Calculations on C₁₆H₁₆N₂S₄ (space group P1̄, triclinic) with HSE06+D3 (remark: doubtful) yield a direction-averaged hole mass mh (harmonic mean) of 6.543 mₑ.
With DFT-LDA, we obtain for KSbF₆ (space group Fm3̄m, cubic) (+1.5% uniaxial strain along [001]) a computed bandgap of 5.76 eV.
With r2SCAN meta-GGA, we obtain for Cd₅BeS₃Te₃ (space group Cm, monoclinic) an electron effective mass m* of 0.15 mₑ.
With r2SCAN+rVV10, we obtain for Li2BaSiO4 (space group I-42m) (+1% biaxial strain in the (100) plane) a volume per atom of 12.3 Å³ per atom. Experiment gives unstrained Li2BaSiO4 (P63cm) a volume of 12.55 Å³/atom (298 K, diffraction).
With TASK, we obtain for CsGeSbCl₆ (space group P312, trigonal) a computed smallest direct gap of 4.188 eV.
Calculations on Ta2Cr3 (space group I4/mmm) with LAK (remark: doubtful: it includes the strain energy of another functional's geometry) yield a formation enthalpy of 0.35 eV/atom.
With MACE-MPA-0 (machine-learned potential), we obtain for the potassium indium arsenide KInAs (space group C2/m, monoclinic) a compression modulus of 24 GPa.
Calculations on SeOH2 (space group Pca21) (at 3 GPa) with RS-DDH yield a computed smallest direct gap of 3.581 eV.